First-principles data

Crystal	Symmetry	System	Theory	Remark	Calculated Eg^dir [eV]	measured
zinc-blende GaN	F-43m	-	HSE06@PBE	-	3.031	band gap = 3.27 eV (sphalerite)
GeSb2Se4	R3m, no. 160	2D form, layer count 1	DFT (LDA)	doubtful: the gap is so narrow that the bands may be crossed or inverted	0.376	-
3R-MoSSe	R3m	-	HSEsol	-	2.156	-
TiO2(B)	-	(100) surface, 11.7 Å thick film	DFT-HSE06	-	4.503	bulk TiO2 (anatase, I41/amd): smallest direct gap = 3.5 eV
(10-10) 6H-ZnS surface	P63mc, no. 186	4.3 Å thick film	HSE06@PBE	-	1.869	bulk ZnS (6H, P63mc): band gap = 3.84 eV
(110) zinc-blende AlP surface	F-43m, no. 216	9.7 Å thick film	DFT (LDA)	-	1.226	bulk AlP (F-43m): smallest direct gap = 3.6 eV (298 K, at zone centre)
(100) SiO2 surface	Pna21, no. 33	5.1 Å thick film	DFT-PBEsol	doubtful	5.628	bulk SiO2 (P42/mnm): optical gap = 8.75 eV (single crystal, 290 K, optical absorption threshold)
(010) InGaS3 surface	Cc, no. 9	6.7 Å thick film	HSE06@PBE	-	2.667	bulk InGaS3 (P61): band gap = 2.73 eV (imaging spectroscopic ellipsometry)
(11-20) In2GaAsSb2 surface	P3m1, no. 156	6.6 Å thick film	DFT-r2SCAN	-	0.788	-
SrH2	Fm-3m	-	DFT-r2SCAN	-	3.305	-
(10-10) hexagonal CdSe surface	-	7.5 Å thick film	DFT-HSE06	-	2.231	bulk CdSe (α, P63mc): band gap = 1.74 eV (298 K)
(010) Ga2InP2As surface	Imm2, no. 44	18.0 Å thick film	DFT-r2SCAN	-	1.312	-
HfSSe	P3m1, no. 156	2D form, layer count 1	PW91	-	1.673	-
(11-20) SnSiGe2 surface	P3m1, no. 156	H-terminated 4.2 Å slab	DFT-PBE	-	2.676	-
SnSi2Ge3	Imm2	(010) surface, 18.2 Å film, hydrogen-capped	HSEsol	-	1.022	-
InGaS2	P63mc	-	DFT (LDA)	-	0.887	-
MgZnSe2	P3m1, no. 156	-	HSE06+D4	-	2.623	-
Sn2SiGe	Imm2	(110) surface, 12.4 Å film, hydrogen-capped	optB86b-vdW	-	0.551	-
(001) GeSiO4 surface	P21, no. 4	21.4 Å thick film	HSE06@PBE	-	4.472	-
(11-20) CdBe4S3Se2 surface	R3m, no. 160	7.2 Å thick film	DFT-HSE06	-	3.736	-
(11-20) K2ClI surface	R-3m, no. 166	4.5 Å thick film	HSE06@PBE	-	4.885	-
(110) diamond cubic Si surface	Fd-3m, no. 227	H-terminated 17.4 Å slab	DFT (LDA)	-	0.777	bulk Si (Fd-3m): smallest direct gap = 3.5 eV (approximate value)
Sn2Pt2S7Se	Cm, no. 8	2D form, 2 ML	DFT-PBEsol	-	1.503	-
LiBiSeTe	Pmn21	(100) surface, 6.7 Å film	SCAN	-	0.875	-
SnSiO4	-	(010) film, about 10 Å thick ({110} on the underlying tetragonal axes)	DFT-PBE	-	1.300	-
C	Fd-3m	(111) surface, 12.3 Å film, hydrogen-capped	DFT-HSE06	-	3.308	bulk C (diamond, Fd-3m): smallest direct gap = 7.12 eV (natural diamond, onset of direct absorption, optical absorption)
Cd2SeTe	P3m1	(11-20) surface, 4.5 Å film	WC	-	2.292	-
(0001) β-Ge3N4 surface	P63/m, no. 176	6.2 Å thick film	PBE+D3	-	1.052	-
(010) Pb3Cd2Se5 surface	C2/m, no. 12	9.0 Å thick film	HSEsol	-	1.826	-
Ca2Cl3Br	P-6m2	(11-20) surface, 7.1 Å film	PBE0@PBE	-	6.207	-
(11-20) InGaPAs surface	R3m, no. 160	4.1 Å thick film	HSE06@PBE	-	2.547	-
orthorhombic MgSiN2	Pna21	(100) surface, 5.3 Å film	PBE0@PBE	-	4.327	MgSiN2 (Pna21): smallest direct gap = 6.35 eV (film, optical transmittance)